Benchmark for VZn3 (Pm-3m)

Lattice constant a
- lab: 3.848 Å (diffraction)
- calculated, PBE: 3.824 Å
- calculated, r2SCAN: 3.78 Å
- calculated, PBEsol: 3.765 Å

Volume
- lab: 14.24 Å³/atom (diffraction)
- calculated, r2SCAN+D3(BJ)-ATM: 13.34 Å³/atom
- calculated, r2SCAN: 13.51 Å³/atom
- calculated, vdW-DF-C09: 13.18 Å³/atom
- calculated, SevenNet-0 (machine-learned potential): 14.08 Å³/atom
- calculated, LDA: 12.78 Å³/atom
- calculated, TM: 13.34 Å³/atom
- calculated, PET-OMAD-S (machine-learned potential): 13.28 Å³/atom
- calculated, AM05: 13.12 Å³/atom
- calculated, PBE: 13.98 Å³/atom
- calculated, PET-OMat-S (machine-learned potential): 14.02 Å³/atom
- calculated, rSCAN: 13.46 Å³/atom
- calculated, SevenNet-l3i5 (machine-learned potential): 14.07 Å³/atom
- calculated, MACE-MPA-0 (machine-learned potential): 14.05 Å³/atom
- calculated, PBEsol: 13.34 Å³/atom